Simulation summary

Q: What does DFT (r2SCAN) give for Cl4F2Rb2Si (space group No. 12)?
A: The mean atomic volume is 25 Å^3/atom.

Task: estimate the r²SCAN+SOC result for AsGa5Sb4 (space group No. 8).
Answer: mean atomic volume 28 Å^3/atom

Q: What does DFT (r2SCAN) give for zinc blende AlAs (space group No. 216) (biaxially strained by +1.5% in the (110) plane)?
A: The mean atomic volume is 23 Å^3/atom.
In experiments on unstrained AlAs (F-43m), the volume is 22.67 Å³/atom (diffraction).

Q: What does hybrid DFT (HSE06) give for In2Al3AsP4 (space group R3m)?
A: The mean atomic volume is 23 Å^3/atom.

Task: estimate the PET-OMat-S (machine-learned potential) result for MoNb6Pt (space group No. 200).
Answer: mean atomic volume 18 Å^3/atom

Q: What does DFT (PBEsol) give for α-quartz GeO2 (space group No. 152) (biaxially strained by -3% in the (0001) plane)?
A: The mean atomic volume is 13 Å^3/atom.
When unstrained GeO2 (P3121) is measured, the volume is 13.54 Å³/atom (298 K, diffraction).

Q: What does PET-OMat-S (machine-learned potential) give for SrCa2Ag (space group P4mm)?
A: The mean atomic volume is 36 Å^3/atom.

Q: What does DFT-LDA give for Al4BSb5 (space group No. 82)?
A: The mean atomic volume is 26 Å^3/atom.

Q: What does SevenNet-0 (machine-learned potential) give for Ti2CoGe (space group F-43m)?
A: The mean atomic volume is 14 Å^3/atom.

Q: What does DFT-LDA give for AuCuIn4 (space group No. 123) (biaxially strained by +1% in the (110) plane)?
A: The mean atomic volume is 21 Å^3/atom.

Task: estimate the DFT (PBEsol) result for CdMgSeTe (space group No. 160) (under an applied pressure of 3 GPa).
Answer: mean atomic volume 28 Å^3/atom

Task: estimate the HSEsol result for Ba2O4Y (space group No. 139).
Answer: mean atomic volume 18 Å^3/atom

Q: What does DFT (r2SCAN) give for TaNbGe (space group Fmmm) (+1% uniaxial strain along [001])?
A: The mean atomic volume is 17 Å^3/atom.

Q: What does EAM (force field) give for B19 TiAu (space group Pmma) (-3% biaxial strain in the (100) plane)?
A: The mean atomic volume is 17 Å^3/atom.
In the lab, unstrained TiAu (Pm-3m) shows a volume of 17.23 Å³/atom (diffraction).

Task: estimate the DFT-LDA result for C3GeSi4 (space group No. 215).
Answer: mean atomic volume 12 Å^3/atom

Q: What does DFT (r2SCAN) give for Tl2CdF4 (space group I4/mmm)?
A: The mean atomic volume is 19 Å^3/atom.

Q: What does rSCAN give for As4Ga6PSb (space group No. 156)?
A: The mean atomic volume is 23 Å^3/atom.

Q: What does DFT (r2SCAN) give for Mo5NbTi2 (space group No. 12)?
A: The mean atomic volume is 16 Å^3/atom.

Q: What does optB88-vdW give for FNbO2 (space group No. 9)?
A: The mean atomic volume is 13 Å^3/atom.

Q: What does hybrid DFT (HSE06) give for Cd4HgSeTe4 (space group No. 82) ([110] axis strained uniaxially by +1.2%)?
A: The mean atomic volume is 34 Å^3/atom.

Q: What does PET-OMAD-S (machine-learned potential) give for Al3PAs2 (space group P3m1) (+2% uniaxial strain along [1-100])?
A: The mean atomic volume is 22 Å^3/atom.

Task: estimate the HISS result for Nb3RuCN2 (space group Imm2).
Answer: mean atomic volume 11 Å^3/atom

Q: What does r²SCAN+SOC give for Pd2Cd5Au (space group Cmmm)?
A: The mean atomic volume is 18 Å^3/atom.

Task: estimate the PET-MAD-S 1.6 (machine-learned potential) result for GeMg4Rh2Sn (space group No. 187).
Answer: mean atomic volume 18 Å^3/atom

Q: What does revTPSS give for BaSn2Te3 (space group No. 164)?
A: The mean atomic volume is 36 Å^3/atom.

Task: estimate the DFT (PBEsol) result for BiO4Sc (space group No. 15).
Answer: mean atomic volume 12 Å^3/atom

Task: estimate the DFT-LDA result for Si7Sn5 (space group No. 8).
Answer: mean atomic volume 26 Å^3/atom

Task: estimate the DFT (r2SCAN) result for Cd4Se3Te (space group No. 8).
Answer: mean atomic volume 30 Å^3/atom

Task: estimate the PET-OMAD-S (machine-learned potential) result for In2GaBAs4 (space group Pmm2).
Answer: mean atomic volume 23 Å^3/atom

Task: estimate the AM05 result for InGaTe2 (space group P4/mmm) (at 3 GPa).
Answer: mean atomic volume 26 Å^3/atom

Q: What does DFT (r2SCAN) give for Nb2ZnC (space group P63/mmc)?
A: The mean atomic volume is 15 Å^3/atom.

Q: What does r²SCAN+SOC give for CdZn3Hg2S5Se (space group Cm)?
A: The mean atomic volume is 23 Å^3/atom.